First-principles data

| Crystal | Symmetry | System | Method | Atomic volume [Å³/atom] | lab value |
|---|---|---|---|---|---|
| CsCl-type PdCu | - | - | DFT (PBEsol) | 13.0 | volume 13.34 Å³/atom (diffraction) |
| ordered Rb$_{0.75}$K$_{0.25}$I | Pm-3m, cubic | - | DFT (PBE) | 51.4 | - |
| ZnTeO$_{4}$ | P2/c, monoclinic | - | MACE-MPA-0 (machine-learned potential) | 11.7 | - |
| AlBNP | P3m1, trigonal | - | PET-MAD-S 1.6+D3(BJ) (machine-learned potential) | 11.3 | - |
| CaZn$_{2}$P$_{2}$ | P-3m1, trigonal | uniaxial [0001] strain of -2% | BLYP | 20.0 | unstrained CaZn2P2 (P-3m1): volume 19.31 Å³/atom (diffraction) |
| elemental ruthenium | - | pressure: 6 GPa | PET-OMAD-S (machine-learned potential) | 13.1 | Ru (P63/mmc) at ambient pressure: volume 13.55 Å³/atom (diffraction) |
| elemental potassium | Im-3m, cubic | pressure: 2 GPa | DFT (PBEsol) | 52.4 | K (Im-3m) at ambient pressure: volume 71.77 Å³/atom (66 K, diffraction) |
| CaAlSiH | P3m1, trigonal | - | PBE+D3 | 17.1 | - |
| BAlN$_{2}$ | R-3m, rhombohedral | - | DFT (PBEsol) | 6.8 | - |
| CdZnSe2 | P-4m2 | at 4 GPa | PBEsol+D3 | 23.0 | - |
| fluorite-type platinum dialuminide | - | +3% (110) biaxial strain | r2SCAN meta-GGA | 17.5 | unstrained PtAl2 (Fm-3m): volume 17.20 Å³/atom (diffraction) |
| δ′-niobium(III) nitride | P6$_{3}$/mmc, hexagonal | pressure: 4 GPa | DFT (PBEsol) | 10.3 | NbN (P63/mmc) at ambient pressure: volume 10.55 Å³/atom (diffraction) |
| aluminium nitride | - | +1.2% (0001) biaxial strain | DFT (PBEsol) | 10.7 | unstrained AlN (P63mc): volume 10.43 Å³/atom (diffraction) |
| Mg$_{4}$PbSi | P4/mmm, tetragonal | - | DFT (PBEsol) | 23.6 | - |
| Ga$_{2}$AlAs$_{3}$ | I-4m2, tetragonal | - | PET-OMAD-S (machine-learned potential) | 22.8 | - |
| ordered ZnS$_{0.5}$Te$_{0.5}$ | P3m1, trigonal | pressure: 1 GPa | DFT (PBEsol) | 23.1 | - |
| ordered Sc$_{0.5}$Al$_{0.5}$N | P4/mmm, tetragonal | uniaxial [110] strain of +3.6% | PET-MAD-S 1.6 (machine-learned potential) | 10.2 | - |
| boron monophosphide | Fm-3m, cubic | - | GFN1-xTB (tight binding) | 10.6 | BP (F-43m): volume 11.77 Å³/atom (diffraction) |
| IrCu | P4/mmm, tetragonal | - | DFT-LDA | 12.6 | - |
| delta-titanium(II) hydride | Fm-3m, cubic | pressure: 2 GPa | DFT (PBE) | 7.1 | TiH2 (Fm-3m) at ambient pressure: volume 7.25 Å³/atom (diffraction) |
| bcc vanadium metal | - | - | MS2 | 13.1 | volume 13.72 Å³/atom (diffraction) |
| sodium yttrium sulfide | R-3m, rhombohedral | pressure: 0.5 GPa | PET-OMAD-S (machine-learned potential) | 21.9 | NaYS2 (R-3m) at ambient pressure: volume 22.49 Å³/atom (302 K, diffraction) |
| zincblende cadmium monosulfide | F-43m, cubic | pressure: 4 GPa | DFT (PBE) | 24.5 | CdS (F-43m) at ambient pressure: volume 24.81 Å³/atom (diffraction) |
| antiperovskite Ca$_{3}$GeN | - | - | vdW-DF-C09 | 21.6 | volume 21.53 Å³/atom (diffraction) |